Simulation summary

Compound, Symmetry, expt., Functional, Volume [Å3/atom]
TiTeI2, C2/m, -, hybrid DFT (HSE06), 39
Na2Mn(SO4)F2, C2221, -, DFT (r2SCAN), 12
RbTe2O6, Fd-3m, -, r²SCAN+rVV10, 16
Mn4CoIrGa2, Pmn21, -, DFT (r2SCAN), 14
orthorhombic CrVO4, Cmcm, volume 11.38 Å³/atom (diffraction), r²SCAN+rVV10, 11
Li3MnH5, Cm, -, DFT (r2SCAN), 9
AgGeIO6, P312, -, DFT (r2SCAN), 13
MnPdGa4, F222, -, DFT (r2SCAN), 15